{"formula": "CoNi3", "sg": "R-3m", "case": "+3% equibiaxial strain in (0001), other strain components zero", "lab value": "unstrained CoNi3 (alloy, Fm-3m): ordered moment = 1.9 μB (for Co, neutron diffuse scattering)", "xc": "r2SCAN", "density of states within about 0.2 eV of the Fermi level [states/eV per atom]": 1.170, "mean Fermi velocity [10⁵ m/s]": 3.160, "spin polarisation near the Fermi level [%]": -75.90, "largest spin moment on one atom [μB]": 1.941}
{"formula": "PbSi3C3Sn", "sg": "R3m", "xc": "rev-vdW-DF2", "density of states within about 0.2 eV of the Fermi level [states/eV per atom]": 0.218}